Simulation summary

## Co8Mn3FeGa4 (Pm-3m)
SevenNet-0 (machine-learned potential) results
volume: 11.8 Å³/atom

## Fe$_2$MnNi (No. 225)
r2SCAN meta-GGA results
net moment: 2.50 μB/atom

## Sr$_2$ZrTiO$_6$ (No. 225)
DFT (PBEsol) results
mean electron mass: 0.57 m_e

## HfZrSi2 (P4/mmm), +3% uniaxial strain along [100], other dimensions held
DFT-LDA results
density of states within about 0.2 eV of the Fermi level: 0.263 states/eV per atom
mean Fermi velocity: 3.773 10⁵ m/s

## PdCu$_2$Al (No. 123)
DFT-LDA results
volume: 12.4 Å³/atom

## Ca$_2$MgAuN (No. 123), keeping the Ca$_2$MgZnN lattice
SevenNet-l3i5 (machine-learned potential) results
elastic constant C44: 33.60 GPa
Poisson's ratio (Hill average): 0.270
longitudinal speed of sound in a polycrystal: 4.405 km/s
transverse speed of sound in a polycrystal: 2.472 km/s
elastic Debye temperature: 300.3 K

## CdGeAs$_2$ (No. 115), keeping the ZnGeAs$_2$ lattice
DFT (PBEsol) results
density of states within about 0.2 eV of the Fermi level: 0.112 states/eV per atom

## foordite (SnNb$_2$O$_6$), (001)-plane biaxial strain: +4.5%
DFT-LDA results
calculated band gap: 1.92 eV
expt.: unstrained SnNb2O6 (C2/c): optical gap 2.33 eV (roughly, with about 2.45 eV in most powders from a flux, at an unstated temperature, by diffuse reflectance)

## TiAu$_3$ (No. 59)
EAM (force field) results
bulk modulus: 145 GPa

## CaTaNO2 (P4mm)
WC results
mean electron mass: 0.53 m_e

## zinc-blende SiGe, uniaxially strained by +2% along [001]
HSE06 hybrid DFT results
density: 3.880 g/cm³
mean distance to the nearest neighbour: 2.410 Å
shortest distance from Ge to its first shell of neighbours: 2.410 Å
longest distance from Ge to its first shell of neighbours: 2.410 Å
mean transverse strain: -0.482 %

## Nb$_3$Mo$_3$PbGe (No. 146)
optB86b-vdW results
volume: 17.1 Å³/atom

## C$_6$F$_4$I$_2$ (No. 14), (001)-plane biaxial strain: +2%, cell clamped out of plane
HSE06+D3 results
calculated smallest direct gap: 4.014 eV

## C$_5$F$_2$BrI$_2$N (No. 14)
DFT-LDA results
energy of formation: -0.31 eV/atom

## rock-salt ScSe, (111)-plane biaxial strain: -4.5%
rSCAN results
volume: 19.6 Å³/atom
expt.: unstrained ScSe (Fm-3m): volume 20.09 Å³/atom (diffraction)

## Li$_3$PtPd$_8$ (No. 166)
HSE06 hybrid DFT results
density of states within about 0.4 eV of the Fermi level: 0.431 states/eV per atom

## Pd$_2$InSn (No. 123)
MACE-MPA-0 (machine-learned potential) results
remark: doubtful: the cell is unstable against strain in DFT
elastic constant C11: 118.8 GPa
elastic constant C12: 73.15 GPa
elastic constant C13: 79.44 GPa
elastic constant C33: 91.40 GPa
elastic constant C44: -10.42 GPa

## BaMgCu2P2 (P-3m1), -3% biaxial strain in the (10-10) plane
DFT (PBEsol) results
volume: 17.5 Å³/atom

## LuFe2CoC (P4/mmm)
PBEsol+DMFT results
largest lasting moment of a d shell in the paramagnet: 0.990 μB
largest instantaneous moment of a d shell: 1.967 μB
mass enhancement of the quasiparticles: 2.375

## C$_2$Cl$_3$N (No. 36), 3 GPa
DFT-LDA results
hole mass (harmonic mean over directions): 1.746 m_e

## CuGa$_2$Te$_4$ (No. 121), Fmm2 symmetry before geometry optimization
rMS-RPBEl results
density of states within about 0.2 eV of the Fermi level: 0.493 states/eV per atom

## C$_{12}$H$_{14}$N$_2$O$_2$Te$_4$ (No. 14)
rVV10 results
mean electron mass: 2.09 m_e

## Rh4Ir2In2BC (I4/mmm)
PET-OMat-S (machine-learned potential) results
shear modulus (Hill average): 86.62 GPa
Young's modulus (Hill average): 228.6 GPa
elastic constant C11: 293.5 GPa
elastic constant C12: 180.0 GPa
elastic constant C13: 137.5 GPa
elastic constant C33: 408.8 GPa

## W2RuPd2Si4 (P3m1)
OFR2 results
density of states within about 0.2 eV of the Fermi level: 0.387 states/eV per atom